Computed values

HfTiO₂ (R3̄m), under 5 GPa by PBEsol → cell volume per atom 10.2 Å³ per atom
Cd₅ZnSSe₅ (Cm), +1.2% [010] uniaxial strain by r2SCAN → cell volume per atom 27.3 Å³ per atom
BaSrZr₂O₆ (Pmm2), biaxially strained by -0.75% in the (001) plane by r2SCAN → cell volume per atom 14.4 Å³ per atom
CuCdGaO₃ (P3m1) by PBEsol → cell volume per atom 11.0 Å³ per atom
Al₂CO (R3m) by SevenNet-l3i5 (machine-learned potential) → cell volume per atom 11.7 Å³ per atom
CsAsF₆ (R3̄) by PET-MAD-S 1.6 (machine-learned potential) → cell volume per atom 16.8 Å³ per atom
InGaP₂ (P3m1) by CHGNet 0.3.0+D3(BJ) (machine-learned potential) → cell volume per atom 22.3 Å³ per atom
CdZn5O6 (Cm), +0.8% uniaxial strain along [001] by PBEsol → cell volume per atom 12.5 Å³ per atom
Al₂PBr (P4/mmm) by SevenNet-0 (machine-learned potential) → cell volume per atom 20.1 Å³ per atom
ZnCdAl4O8 (F-43m) by MACE-MPA-0 (machine-learned potential) → cell volume per atom 10.3 Å³ per atom
Ga₅AlNSb₅ (Cm) by RPBE → cell volume per atom 27.9 Å³ per atom
tetragonal K2SnCl6 (P4/mnc) by MACE-MPA-0+D3(BJ) (machine-learned potential) → cell volume per atom 27.4 Å³ per atom [experiment: volume = 27.61 Å³/atom (diffraction)]